Computed values

LDA gives CdO (Pm-3n) a cell volume per atom of 19.4 A^3/atom. In the lab, CdO (Fm-3m) shows a volume of 12.95 Å³/atom (diffraction).